MACE-MPA-0+D3(BJ) (machine-learned potential) run on Sb₄S₃Te₃ (C2/m, #12) finished: lowest zone-centre optic mode frequency (negative when imaginary) = -40.42 cm⁻¹
GFN1-xTB (tight binding) run on B₆N₅P (P-6m2, #187) finished: lowest zone-centre optic mode frequency (negative when imaginary) = -878.0 cm⁻¹
PET-MAD-S 1.6 (machine-learned potential) run on Ga2SbAsSe3Te3, sheet finished: ΔEf = -0.2 eV atom⁻¹
r2SCAN run on orthorhombic perovskite sodium magnesium fluoride, uniaxial ε_[100] = +4.5%, ε⊥ = 0 finished: electron effective mass = 0.55 m₀
PBEsol run on Sb₂RuFeO₆ (R3, #146) finished: net magnetization = 0.4 μ_B/atom
HSEsol run on SrLi₄Se₂I₂ (P4/mmm, #123) finished: calculated minimum direct band gap = 2.969 eV
LDA run on Mn2AlB2 MAB phase (Cmmm) finished: net magnetization = 0.1 μ_B/atom
PBE0@PBE run on AlGaIn₂S₆ (P-6m2, #187), 1 GPa finished: calculated minimum direct band gap = 2.102 eV
rev-vdW-DF2 run on PtWSe₄ (Pmn2₁, #31), at the lattice parameters of WSnSe₄ finished: D(E) averaged from about 0.4 eV below to about 0.4 eV above EF = 0.553 states/eV per atom
PBE run on PbIn₂P₂ (Cmcm, #63), uniaxial strain ε = +0.8% along [100] finished: cell volume per atom = 27 Å^3/atom
PBE run on zinc-blende GaAs (F-43m) (remark: without LO-TO splitting) finished: highest-frequency Γ mode without LO–TO splitting = 252 cm⁻¹ [lab value: highest zone-centre phonon = 269 cm⁻¹ (far-infrared ellipsometry)]
MACE-MPA-0 (machine-learned potential) run on ZnMgO₂ (P3m1, #156), P3m1-type order, 33% pairs of dissimilar atoms finished: cell volume per atom = 12 Å^3/atom